Calculated properties

orthorhombic ZrNb3 (space group #65), under biaxial strain of +1.2% in the (001) plane by PET-OMat-S (machine-learned potential) -> cell volume per atom 19.5 A^3/atom
TaS2, ultrathin sheet, -1.5% in-plane biaxial strain by DFT-PBE (remark: without LO-TO splitting) -> highest phonon wavenumber at q = 0 (without LO–TO splitting) 390 cm^-1
hexagonal PbCdSe2 (space group #187), keeping the PbZnSe2 lattice by rVV10 -> N(E) within ~0.2 eV of EF 0.422 states/eV per atom
tetragonal BaSrZr2O6 (space group #123) by DFT (LDA) (remark: doubtful: it includes the strain energy of another functional's geometry) -> E_form -3.66 eV per atom
tetragonal SnO, +3% biaxial strain in (001), no Poisson relaxation by PBEsol+D3(BJ) -> calculated Eg^dir 1.854 eV; vs experimental value: unstrained SnO (P4/nmm): smallest direct gap = 2.27 eV
SrBaRu2O6 (space group Fm-3m), at 4 GPa by DFT-PBEsol -> total magnetic moment per atom 0.29 Bohr magnetons per atom
monoclinic YSc3InN5 (space group #8) by PET-OMat-S (machine-learned potential) -> E_form -1.45 eV per atom
beta-Mn2V2O7, +2.4% uniaxial deformation along [010] by DFT-PBEsol -> largest atomic spin magnetic moment 3.725 μB, E_strained − E_unstrained 1.771 meV/atom, σ (uniaxial, tension positive) 2.037 GPa; vs experimental value: unstrained Mn2V2O7 (alpha, triclinic, P-1): ordered moment = 5.19 μB (single crystal, for Mn, 4 K, single-crystal neutron diffraction refinement)
trigonal ordered Ge0.25Si0.75 (space group #156), keeping the SnSi3 lattice by GFN1-xTB (tight binding) (remark: without LO-TO splitting) -> highest phonon wavenumber at q = 0 (without LO–TO splitting) 392 cm^-1; vs experimental value: Ge0.25Si0.75 (diamond-type random alloy, Fd-3m): highest zone-centre phonon = 502 cm⁻¹ (film, 300 K, Raman scattering)
orthorhombic CoNi2Si6 (space group #71), +2.25% biaxial strain in (001), no Poisson relaxation by DFT-PBEsol -> N(E) within ~0.2 eV of EF 0.173 states/eV per atom, E_strained − E_unstrained 15.36 meV/atom, mean in-plane stress (negative in compression) 8.073 GPa
orthorhombic NbVO4 (space group #65) by DFT-PBE -> cell volume per atom 11.2 A^3/atom
orthorhombic SiC (space group #38), under biaxial strain of +3% in the (001) plane by DFT-PBEsol -> E_strained − E_unstrained 21.92 meV/atom, mean in-plane stress (negative in compression) 10.39 GPa
monoclinic La8N4S3Se3 (space group #6), under biaxial strain of -1.5% in the (001) plane by DFT-PBEsol -> calculated Eg^dir 1.442 eV
rhombohedral Al4C3 (space group R-3m), +3% biaxial strain in the (11-20) plane by DFT-PBEsol -> lowest optical phonon frequency at Γ (imaginary shown as negative) 165.3 cm^-1, average high-frequency dielectric constant 8.413, polarization-averaged long-wavelength refractive index 2.901; vs experimental value: unstrained Al4C3 (R-3m): refractive index = 2.7 (at 589 nm, single value)
monoclinic NaCrSe2 (space group #12), at a pressure of 3 GPa by DFT-PBE (remark: not the ground state) -> total magnetic moment per atom 0.00 Bohr magnetons per atom; vs experimental value: NaCrSe2 (R-3m) at ambient pressure: saturation moment per atom = 0.75 μB (single crystal, in a saturating field, 2 K, SQUID magnetometry)
Ir3Ni2Ge2Si3 (space group Cmmm), on the lattice of Co3Ni2Ge2Si3 by PBE+D3(BJ) -> N(E) within ~0.2 eV of EF 0.377 states/eV per atom
rhombohedral Hg2Zn3S2Se3 (space group #160) by Stillinger-Weber (force field) -> cell volume per atom 23.7 A^3/atom
trigonal ordered In0.5Ga0.5As (space group #156) by r2SCAN+D3(BJ) -> elastic stiffness constant C44 29.18 GPa, Hill-averaged Poisson ratio 0.269, Vickers hardness (empirical model) 5.283 GPa, longitudinal wave velocity of the polycrystalline aggregate 4.485 km s⁻¹, vt (polycrystal) 2.522 km s⁻¹, elastic Debye temperature θD 284.8 K
alpha-cristobalite SiO2 (space group P41212) by revPBE+D3(BJ) -> cell volume per atom 12.9 A^3/atom; vs experimental value: volume = 14.11 Å³/atom (10 K, diffraction)
trigonal ordered Mg0.5Zn0.5O (space group #156), under biaxial strain of +0.75% in the (11-20) plane by DFT-PBE -> ε⊥ (normal to the (11-20) plane) -0.733 %
rhombohedral FePdNi2 (space group #160) by EAM (force field) -> elastic stiffness constant C44 46.61 GPa, Hill-averaged Poisson ratio 0.341, longitudinal wave velocity of the polycrystalline aggregate 4.776 km s⁻¹, vt (polycrystal) 2.344 km s⁻¹, elastic Debye temperature θD 340.0 K
orthorhombic HfPtSi2 (space group #47), keeping the TiPtSi2 lattice by DFT (LDA) -> calculated energy gap 0.00 eV
hexagonal Sc6BSnSi (space group #174) by DFT-PBEsol -> N(E) within ~0.2 eV of EF 1.525 states/eV per atom
monoclinic Pb3SSeTe (space group #8) by DFT-PBE -> E_form -0.47 eV per atom
rhombohedral Li2MgMnPd4 (space group #166) by SCAN -> N(E) within ~0.2 eV of EF 0.211 states/eV per atom, near-EF spin polarization -0.71 %, largest atomic spin magnetic moment 4.129 μB
Bi2MnAlO6 (space group R3) by DFT-PBEsol -> volumetric mass density 8.547 g/cm3, ⟨dNN⟩ 2.007 Å, unit cell dimension a 5.457 Å, lattice constant c 13.47 Å, mean Mn-site bond distance (CN = 6) 2.009 Å
trigonal Hg3Cd3SeTe5 (space group #156) by PET-OMat-S (machine-learned potential) (remark: without LO-TO splitting) -> highest phonon wavenumber at q = 0 (without LO–TO splitting) 153 cm^-1
trigonal TiMoN2 (space group #156) by SCAN -> calculated energy gap 0.00 eV
rhombohedral CdInAlO4 (space group #160) by DFT-PBEsol (remark: doubtful) -> static dielectric constant ε0 10.5
ZrNBr (space group Pmmn) by MACE-MPA-0+D3(BJ) (machine-learned potential) -> GH 28.01 GPa, Hill-averaged Young's modulus 69.68 GPa, Hill-averaged Poisson ratio 0.244
tetragonal ordered Mg0.5Hg0.5I2 (space group #115) by PBE+D3 -> calculated Eg^dir 1.959 eV
orthorhombic Cd2ZnS2Se (space group #44), under biaxial strain of -2.4% in the (010) plane by Stillinger-Weber (force field) -> cell volume per atom 23.3 A^3/atom